First-principles data

Calculations on Cs2Tl2Br3Cl3 [Fmm2] with MACE-MPA-0 (machine-learned potential) yield a volume of 39.5 Å³/atom.
Calculations on indium orthoniobate [I-4m2] (at a pressure of 15 GPa) with GGA-PBEsol yield a volume of 12.8 Å³/atom. When InNbO4 (P2/c) at ambient pressure is measured, the volume is 11.96 Å³/atom (diffraction).
Calculations on Fe1 K1 S1 Se1 [Cc] (biaxial ε∥ = +3.6%, (001) plane) with GGA-PBEsol (remark: not the ground state) yield a volume of 25.4 Å³/atom.
With PBE+D3(BJ), we obtain for Cd1 Li2 Se4 Si1 [I-4] a volume of 23.7 Å³/atom.
Calculations on zirconium tantalum carbide (ZrTa5C6) [P2/m] (biaxial ε∥ = -1%, (001) plane) with PET-OMAD-S (machine-learned potential) yield a volume of 11.1 Å³/atom.
Calculations on ZrCuSn2 [P4/nmm] with GGA-PBEsol yield a volume of 19.5 Å³/atom.
Calculations on zinc germanium dinitride [R3m] (+2% [0001] uniaxial strain) with GGA-PBEsol yield a volume of 11.7 Å³/atom. As measured, unstrained ZnGeN2 (Pna21) has a volume of 11.40 Å³/atom (diffraction).
With r²SCAN, we obtain for Hg3Cd3SeTe5 [P3m1] a volume of 34.4 Å³/atom.
Calculations on ZrRuN2 [R-3m] with SevenNet-l3i5 (machine-learned potential) yield a volume of 11.3 Å³/atom.
Calculations on KHgI3 [Pm-3m] with r²SCAN yield a volume of 42.8 Å³/atom. Measurements on KHgI3 (Pna21) find a volume of 46.80 Å³/atom (diffraction).
Calculations on tungsten molybdenum nitride (WMo7N8) [P-6m2] (-1% [1-100] uniaxial strain) with GGA-PBEsol yield a volume of 9.8 Å³/atom.
Calculations on bismuth ruthenium aluminum oxide (BiRuAl2O6) [R3] with PET-OMat-S (machine-learned potential) yield a volume of 10.8 Å³/atom.